- P2 S6 Th1 (P4₂/m, No. 84): r²SCAN computed minimum direct band gap 2.92 eV
- Cu2 Ir1 Rh1 (R3m, No. 160): r²SCAN volume per atom 12.9 A^3/atom
- α-LiAlO2 (R-3m): HSE06 computed band gap 8.45 eV
- delafossite CuRhO2 (R-3m): HSE06 computed band gap 2.25 eV; vs measured: optical gap = 1.9 eV (roughly, at an unstated temperature, by diffuse reflectance, on a powder)